Calculated properties

According to r2SCAN+D3(BJ), Hf2ZrSSe5 (space group Cm) (biaxially strained by -1% in the (001) plane) (remark: without LO-TO splitting) has a top zone-centre optical mode of 300 1/cm.
At the PET-MAD-S 1.6 (machine-learned potential) level, LaAgTe (space group P4/nmm) (uniaxial strain ε = +0.75% along [100]) (remark: without LO-TO splitting) shows a top zone-centre optical mode of 133 1/cm.
When YAsO4 (I41/amd) is measured, the highest zone-centre phonon is 888 cm⁻¹ (powder, Raman). According to DFT (PBEsol), scheelite-type yttrium arsenate (space group I41/a) (remark: without LO-TO splitting) has a top zone-centre optical mode of 801 1/cm.
According to MACE-MPA-0 (machine-learned potential), BaSr3Hf4O12 (space group P4/mmm) (remark: without LO-TO splitting) has a top zone-centre optical mode of 794 1/cm.
At the DFT (r2SCAN) level, delta′-Ti2N (space group I41/amd) (+2% biaxial strain in the (001) plane, other dimensions held) (remark: without LO-TO splitting) shows a top zone-centre optical mode of 624 1/cm.
At the DFT (r2SCAN) level, rock-salt TiN (space group Fm-3m) (+1% biaxial strain in the (111) plane) (remark: without LO-TO splitting) shows a top zone-centre optical mode of 512 1/cm.
According to DFT (PBEsol), Ag4Si (space group Cmmm) (remark: without LO-TO splitting) has a top zone-centre optical mode of 289 1/cm.
According to PET-OMAD-S (machine-learned potential), IrCd2 (space group Fm-3m) (remark: without LO-TO splitting) has a top zone-centre optical mode of 146 1/cm.
Measurements on unstrained BaF2 (fluorite, Fm-3m) find a highest zone-centre phonon of 240.9 cm⁻¹ (single crystal, 300 K, Raman spectroscopy). According to DFT (r2SCAN), cubic BaF2 (space group Fm-3m) (+0.8% biaxial strain in the (110) plane) (remark: without LO-TO splitting) has a top zone-centre optical mode of 243 1/cm.
According to hybrid DFT (HSE06), Li3Ga (space group Fm-3m) (biaxially strained by -1.2% in the (110) plane) (remark: without LO-TO splitting) has a top zone-centre optical mode of 400 1/cm.
According to PET-OMat-S (machine-learned potential), Hf6NiPt (space group Pm-3) (remark: without LO-TO splitting) has a top zone-centre optical mode of 206 1/cm.
At the DFT (r2SCAN) level, KAlSi (space group P-6m2) (remark: without LO-TO splitting) shows a top zone-centre optical mode of 450 1/cm.
According to DFT (PBEsol), CsRb2BiF6 (space group R3) (remark: without LO-TO splitting) has a top zone-centre optical mode of 416 1/cm.
According to hybrid DFT (HSE06), HfAuNiZn (space group F-43m) (remark: without LO-TO splitting) has a top zone-centre optical mode of 153 1/cm.
According to HSE06+D3(BJ), Ag2TeF6 (space group R-3) (remark: without LO-TO splitting) has a top zone-centre optical mode of 507 1/cm.
According to MACE-MPA-0 (machine-learned potential), MgSc2Pd3 (space group P4/mmm) (remark: without LO-TO splitting) has a top zone-centre optical mode of 267 1/cm.
According to PET-MAD-S 1.6 (machine-learned potential), CaBeZnTe3 (space group P3m1) (remark: without LO-TO splitting) has a top zone-centre optical mode of 438 1/cm.
At the DFT (r2SCAN) level, Ti3WPd2 (space group Cmmm) (remark: without LO-TO splitting) shows a top zone-centre optical mode of 261 1/cm.
According to PET-OMat-S (machine-learned potential), TiIrZnAl (space group F-43m) (remark: without LO-TO splitting) has a top zone-centre optical mode of 283 1/cm.
According to EAM (force field), Ag7Al (space group Fm-3m) (remark: without LO-TO splitting) has a top zone-centre optical mode of 229 1/cm.
According to hybrid DFT (HSE06), Sc2AlN3 (space group I4/mmm) (remark: without LO-TO splitting) has a top zone-centre optical mode of 749 1/cm.
According to hybrid DFT (HSE06), MgHgZn2S4 (space group R3m) (-2.4% biaxial strain in the (0001) plane) (remark: without LO-TO splitting) has a top zone-centre optical mode of 395 1/cm.
According to DFT (PBEsol), hexagonal tungsten carbide (biaxially strained by -3% in the (11-20) plane) (remark: without LO-TO splitting) has a top zone-centre optical mode of 683 1/cm.
At the PET-OMAD-S (machine-learned potential) level, molybdenum diarsenide (space group C2/m) (C2 starting geometry) (remark: without LO-TO splitting) shows a top zone-centre optical mode of 295 1/cm.
According to AM05, BaCuSn3 (space group I4mm) (remark: without LO-TO splitting) has a top zone-centre optical mode of 183 1/cm.
According to SevenNet-l3i5 (machine-learned potential), Cs2AuBr (space group P4/mmm) (remark: without LO-TO splitting) has a top zone-centre optical mode of 68 1/cm.
When ZnMoO4 (P2/c) is measured, the highest zone-centre phonon is 878 cm⁻¹ (powder, FT-Raman). According to DFT (r2SCAN), zinc molybdate (space group P2/c) (remark: without LO-TO splitting) has a top zone-centre optical mode of 879 1/cm.
At the DFT (r2SCAN) level, Pb2HfTiO6 (space group Imm2) (at 12 GPa) (remark: without LO-TO splitting) shows a top zone-centre optical mode of 877 1/cm.
According to hybrid DFT (HSE06), MgSnPAs (space group R3m) (remark: without LO-TO splitting) has a top zone-centre optical mode of 382 1/cm.
According to DFT (PBEsol), ordered Ga0.5Al0.5N (space group P4/mmm) (at 6 GPa) (remark: without LO-TO splitting) has a top zone-centre optical mode of 664 1/cm.
According to N12, PtAu (space group Pmma) (remark: without LO-TO splitting) has a top zone-centre optical mode of 165 1/cm.
According to hybrid DFT (HSE06), Cu5Sn (space group R32) (remark: without LO-TO splitting) has a top zone-centre optical mode of 218 1/cm.